Calculated properties

* GdScO3 (space group Pnma), -1% uniaxial strain along [001]: DFT-HSE06 volume 12.4 Å³/atom [measured: unstrained GdScO3 (Pnma): volume = 12.47 Å³/atom (diffraction)]
* hexagonal Cd2MnS3 (space group P6_3mc, No. 186), (11-20)-plane biaxial strain: +1%: DFT-PBEsol (remark: not the ground state) volume 23.7 Å³/atom
* tetragonal MgVGe (space group P4/nmm, No. 129), at a pressure of 2 GPa: DFT-HSE06 volume 16.2 Å³/atom
* fluorite ZrO2: vdW-DF3-opt2 volume 11.0 Å³/atom [measured: volume = 10.99 Å³/atom (diffraction)]
* tetragonal Hf2MoIn (space group P4/mmm, No. 123), at a pressure of 6 GPa: DFT-PBEsol volume 18.7 Å³/atom
* tetragonal Hf2ZrSiO8 (space group I-42m, No. 121): DFT-PBEsol volume 10.5 Å³/atom
* trigonal TaTi2C2N (space group P3m1, No. 156): DFT-r2SCAN volume 10.3 Å³/atom
* MgCuPtAl (space group F-43m): rVV10 volume 14.9 Å³/atom
* Ba2In2O5 (space group Ima2): DFT-r2SCAN volume 17.0 Å³/atom [measured: volume = 16.97 Å³/atom (diffraction)]
* monoclinic ordered Hf0.75Zr0.25S0.5SeTe0.5 (space group Cm, No. 8): r2SCAN+D3(BJ) volume 26.5 Å³/atom
* Nb3Al3Si2C4 (space group P-3m1): DFT-PBEsol volume 12.2 Å³/atom
* trigonal AsNO (space group P3_2, No. 145): PBEsol+D3 volume 12.8 Å³/atom
* tetragonal MoSbBi (space group I4/mmm, No. 139), at a pressure of 2 GPa: r2SCAN+D3(BJ) volume 24.2 Å³/atom
* monoclinic SrPb5Te6 (space group C2/m, No. 12): optPBE-vdW volume 36.4 Å³/atom
* tetragonal ordered Ba0.25Ca0.75Se (space group P4/mmm, No. 123), at a pressure of 8 GPa: PET-MAD-S 1.6 (machine-learned potential) volume 25.6 Å³/atom
* rhombohedral La3InCu4O8 (space group R-3m, No. 166): DFT-r2SCAN volume 17.0 Å³/atom
* rhombohedral RaPdBr6 (space group R-3m, No. 166): PET-MAD-S 1.6 (machine-learned potential) volume 32.2 Å³/atom
* KVBrCl5 (space group Imm2): vdW-DF3-opt1 volume 26.7 Å³/atom
* In2Al4P5Sb (space group P3m1): DFT-r2SCAN volume 23.6 Å³/atom
* zinc-blende SiGe (space group F-43m), +1.5% uniaxial strain along [110]: SevenNet-l3i5 (machine-learned potential) volume 22.0 Å³/atom
* Nb5W3 (space group P4/mmm): rMS-RPBEl volume 16.9 Å³/atom
* WPt3 (space group P4/mmm): PET-OMAD-S (machine-learned potential) volume 15.1 Å³/atom
* hexagonal LiO (space group P-62m, No. 189), [1-100] axis strained uniaxially by +1%: optB88-vdW volume 8.5 Å³/atom [measured: unstrained LiO (P63/mmc): volume = 8.37 Å³/atom (diffraction)]
* tetragonal GdOF (space group P4/nmm, No. 129): DFT-r2SCAN volume 12.2 Å³/atom
* hexagonal DyAu3Ga2 (space group P6/mmm, No. 191): DFT-PBEsol volume 19.2 Å³/atom
* orthorhombic CaMnRhAsP (space group Imm2, No. 44): SG4 volume 15.9 Å³/atom
* tetragonal Mn4Al3Si (space group P4/mmm, No. 123): DFT-PBEsol volume 12.0 Å³/atom
* hexagonal ordered Ti2CS0.5Se0.5 (space group P-6m2, No. 187): DFT-PBEsol volume 12.6 Å³/atom
* hexagonal Zr3CuGa5 (space group P-62m, No. 189): PET-OMat-S (machine-learned potential) volume 17.4 Å³/atom
* trigonal Al3B3As4Sb2 (space group P3m1, No. 156): SG4 volume 19.5 Å³/atom
* Mg2CdSc6Hg3 (space group Cmmm): DFT-PBEsol volume 21.3 Å³/atom
* cubic Lu2Si2O7 (space group Fd-3m, No. 227): OFR2 volume 9.8 Å³/atom [measured: Lu2Si2O7 (C2/m): volume = 12.51 Å³/atom (293 K, diffraction)]